DFT results

Within GGA-PBE, As on a lattice site in a sheet of carbon (C) (site fraction 1/32) (remark: doubtful) is found to have an ionization energy of 4.28 eV.
The (10-10) facet of hexagonal cadmium telluride (thickness t = 4.0 Å) was studied in MS2, where its ionization energy equals 5.39 eV. As measured, CdTe (F-43m) has an ionisation energy of 5.72 eV.
The (100) facet of Ag3CsS2 (C2/m, no. 12) (thickness t = 7.3 Å) was studied in GGA-PBEsol, where its ionization energy equals 4.11 eV.
Within SCAN, the (0001) facet of alpha-gallium(III) oxide (thickness t = 6.7 Å) is found to have an ionization energy of 7.30 eV.
The (010) facet of SnGe3Te4 (Cm, no. 8) (thickness t = 4.2 Å) was studied in GGA-PBEsol, where its ionization energy equals 4.40 eV.
Within GGA-PBEsol, the (100) facet of ZnHg3MgTe5 (Imm2, no. 44) (thickness t = 4.5 Å) is found to have an ionization energy of 5.21 eV.
The (010) facet of Sc2InN3 (Immm, no. 71) (thickness t = 4.5 Å) was studied in GGA-PBEsol, where its ionization energy equals 4.17 eV.
A sheet of W2S3Se (Pm, no. 6) (layer number N = 1) was studied in vdW-DF-cx (remark: doubtful), where its ionization energy equals 5.95 eV.
Within HSE06@PBE, the (100) facet of Al5P4As (I-4, no. 82) (thickness t = 17.4 Å) is found to have an ionization energy of 5.57 eV.
Within WC, the (0001) surface of α-quartz SiO2 (P3221) (7.3 Å film) is found to have an ionization energy of 8.56 eV. Measurements on SiO2 (amorphous) find an ionisation energy of 9.4 eV.
The (11-20) facet of Zn2SSe (R3m, no. 160) (thickness t = 5.9 Å) was studied in rev-vdW-DF2, where its ionization energy equals 6.03 eV.
The (001) facet of tin disulfide (SnS2) (Fd-3m, no. 227) (thickness t = 7.8 Å) was studied in HSE, where its ionization energy equals 6.59 eV. Measurements on SnS2 (2H polytype, hexagonal layered, P-3m1) find an ionisation energy of 6.44 eV (single crystal, (001) face, 300 K, XPS valence band and secondary electron cut-off).
Within GGA-PBEsol, the (100) facet of Hf2PbSrO6 (I-42m, no. 121) (thickness t = 5.7 Å) is found to have an ionization energy of 5.09 eV.
Within GGA-PBE, the (110) surface of Cs2SiF6 (Fm-3m) (6.3 Å film) is found to have an ionization energy of 7.49 eV.
A sheet of epsilon-InSe (P-6m2) (1 layer) was studied in PBE+D3, where its ionization energy equals 5.99 eV.
The (001) facet of silicon disulfide (SiS2) (Pa-3, no. 205) (thickness t = 8.5 Å) was studied in GGA-PBEsol (remark: doubtful: the cells may differ in a second way, such as a distortion that only some of them made, so their differences needn't come from the stated change), where its ionization energy equals 5.10 eV.